First-principles data

crystal; symmetry; case; observed; theory; remark; longitudinal speed of sound in a polycrystal [km/s]; transverse speed of sound in a polycrystal [km/s]; elastic Debye temperature [K]
Ta5Ti3; Im-3m; -; -; PET-OMat-S (machine-learned potential); -; 3.797; 1.332; 172.8
VRu7; Fm-3m; with the lattice vectors of VNi7; -; r2SCAN; -; 9.251; 4.754; 719.0
Pt2Ni; Cmcm; with the lattice vectors of Ir2Ni; -; PBEsol; -; 5.080; 2.449; 349.1
LiVPtZn; F-43m; with the lattice vectors of LiNbPtZn; -; PBEsol; -; 4.380; 2.455; 335.2
MgZrNi4; F-43m; -; -; EAM (force field); -; 5.628; 2.875; 398.9
Y3PbB; Pm-3m; -; -; PET-OMat-S (machine-learned potential); -; 4.602; 2.905; 322.6
CdRhTe; F-43m; -; -; SevenNet-l3i5 (machine-learned potential); -; 3.521; 1.348; 162.4
LiZrNiIn; P4222; -; -; PBEsol; -; 4.570; 2.403; 315.8
NbCoCu4; F-43m; -; -; MACE-MPA-0 (machine-learned potential); -; 5.512; 2.813; 402.7
MnFe4Pt3Co4; Pmmm; -; -; PBEsol; doubtful: it relaxed to a cell whose proportions differ from the given one's by over 8%; 5.180; 2.775; 400.6
full-Heusler TiFe2Ge; -; -; -; SG4; -; 7.152; 4.129; 601.5
GaSb; Fm-3m; -; "GaSb (F-43m): longitudinal speed of sound = 4.26 km/s (298 K), transverse speed of sound = 2.52 km/s; GaSb (sphalerite, F-43m): Debye temperature = 265.5 K (from elastic constants, from elastic moduli, at 0 K)"; PET-MAD-S 1.6 (machine-learned potential); -; 3.548; 1.826; 212.2
Au2ZnGa3; Pn-3m; -; -; MACE-MPA-0 (machine-learned potential); -; 3.000; 1.072; 134.5
Cs3RbI4; Im-3m; -; -; PET-MAD-S 1.6 (machine-learned potential); -; 2.296; 1.360; 123.9
NiP2; Pa-3; with the lattice vectors of PtP2; -; PET-MAD-S 1.6 (machine-learned potential); -; 5.838; 3.932; 510.4
In7AlP8; Amm2; -; -; PBEsol; -; 5.021; 2.728; 311.2
Ga4As3Bi; P-43m; -; -; r2SCAN; -; 4.291; 2.487; 281.5
Nb; Im-3m; -; longitudinal speed of sound = 5.07 km/s, transverse speed of sound = 2.1 km/s (polycrystal, 293 K), Debye temperature = 275 K (compiled low-temperature limit); CHGNet 0.3.0 (machine-learned potential); -; 4.161; 1.074; 138.1
CaMgAl4; F-43m; -; -; MACE-MPA-0 (machine-learned potential); -; 6.270; 3.353; 410.2
Pb7SnTe8; Fm-3m; -; -; PBEsol; -; 3.184; 1.850; 190.2
BaB6; Pm-3m; -; Debye temperature = 824 K; optB88-vdW; -; 8.622; 5.518; 806.5
Fe2Co2Si; R-3m; -; -; r2SCAN; -; 6.685; 3.719; 553.7
Ga4P3N; Pm-3m; -; -; PET-OMat-S (machine-learned potential); -; 5.626; 2.912; 389.4
Y3TiN; Pm-3m; -; -; SevenNet-l3i5 (machine-learned potential); -; 5.071; 2.539; 299.8
In4PAsSb2; Ama2; -; -; PET-OMAD-S (machine-learned potential); -; 3.720; 1.984; 211.2
CoNi3Se4; P-43m; -; -; PBEsol; -; 3.459; 1.784; 228.2
Cs2Ca2H2Cl3F; Cmcm; -; -; PBEsol; -; 4.099; 2.384; 270.2
NbC; F-43m; -; NbC (Fm-3m): Debye temperature = 761 K (calorimetric, per gram-atom of alloy, low-temperature heat capacity); HISS; -; 7.491; 3.764; 524.3
Pt7Ag; Fm-3m; -; -; MACE-MPA-0 (machine-learned potential); -; 3.962; 1.742; 233.7
RhNi3; Pmmn; -; -; r2SCAN; -; 5.674; 2.682; 398.1
FeB2; P6/mmm; -; -; vdW-DF2; doubtful: it relaxed to a cell whose proportions differ from the given one's by over 8%; 7.522; 3.632; 614.9
RbK4CuAs2; R-3m; with the lattice vectors of RbK4CuSb2; -; HSE06; -; 2.021; 1.184; 117.4